DFT results

## Ni2SnSb (space group Pmmn)
PBEsol+DMFT results
maximum PM-phase persistent d-shell moment: 0.065 Bohr magnetons
largest instantaneous d-shell moment m_inst: 0.965 Bohr magnetons

## MoO2Cl2 (space group Cc), neutral Cl vacancy defect (VCl) (site 2 of 2), 30 atoms/cell
r2SCAN+rVV10 results
total spin moment per cell: 1 Bohr magnetons

## NpGe3 (space group P4/mmm), neutral Np vacancy defect (VNp), 32 atoms/cell
DFT (PBEsol) results
electronic DOS in a window of about ±0.4 eV centered on the Fermi energy: 1.347 states/eV per atom
spin polarisation of the electronic states near the Fermi level: 10.94 %
total spin moment per cell: 3.934 Bohr magnetons
highest spin moment of any atom: 3.065 Bohr magnetons

## MgV2Rh3 (space group P4/mmm)
DFT (PBEsol) results
electronic DOS in a window of about ±0.2 eV centered on the Fermi energy: 1.120 states/eV per atom

## Ti2PtAl3 (10-10) (space group P63/mmc), 8.9 Å thick
hybrid DFT (HSE06) results
electronic DOS in a window of about ±0.2 eV centered on the Fermi energy: 0.393 states/eV per atom
spin polarisation of the electronic states near the Fermi level: -9.99 %
highest spin moment of any atom: 1.116 Bohr magnetons

## CsAlBiH (space group P3m1)
SevenNet-l3i5 (machine-learned potential) results
incompressibility: 14 GPa

## Ta3Nb4N7 (space group Amm2), C incorporated on the N sublattice (CN) (site 1 of 7), dopant: C, 14.3%
DFT (r2SCAN) results
electronic DOS in a window of about ±0.4 eV centered on the Fermi energy: 0.259 states/eV per atom

## Sn3Si2 (space group Cm), neutral Sn vacancy defect (VSn) (site 5 of 6), 30-atom supercell, Si-rich conditions
r2SCAN+SOC results
remark: doubtful: it includes the strain energy of another functional's geometry
formation energy: 1.5 eV

## Hf4Ru (space group P-1)
DFT (r2SCAN) results
electronic DOS in a window of about ±0.4 eV centered on the Fermi energy: 0.955 states/eV per atom

## MgIr2Zn6 (11-20) (space group R-3m), 3.6 Å thick
hybrid DFT (HSE06) results
remark: doubtful
electronic DOS in a window of about ±0.2 eV centered on the Fermi energy: 0.319 states/eV per atom

## TiAg, film with its surfaces parallel to the (101) planes, thickness ≈ 14 Å
r2SCAN-L results
electronic DOS in a window of about ±0.2 eV centered on the Fermi energy: 0.754 states/eV per atom

## Ba5Sr4Mg (101) (space group P4/mmm), 8.6 Å thick
DFT (r2SCAN) results
average nearest-neighbor distance ⟨dNN⟩: 4.104 Å
separation of the film's two opposite outermost atomic planes: 8.551 Å
separation of the closest pair of atoms: 3.785 Å

## Ba3MgLa3Se8 (space group R-3m), neutral Se vacancy defect (VSe) (5-fold site), 30 atoms/cell
DFT (PBEsol) results
electronic DOS in a window of about ±0.4 eV centered on the Fermi energy: 0.398 states/eV per atom

## BaLaSi2 (space group P21/m), Sr substituting for Ba, 1 in 8
DFT (PBEsol) results
electronic DOS in a window of about ±0.4 eV centered on the Fermi energy: 0.662 states/eV per atom

## HfTiIr4Zn2 (space group P4/mmm), vanadium incorporated on the Ti sublattice, site fraction 1/4
DFT (PBEsol) results
substitution energy: 1.6 eV

## monoclinic wolframite-type CuWO4
DFT (PBEsol) results
remark: not the ground state
cell volume per atom: 11 A^3/atom
experiment: CuWO4 (P-1): volume 11.10 Å³/atom (diffraction)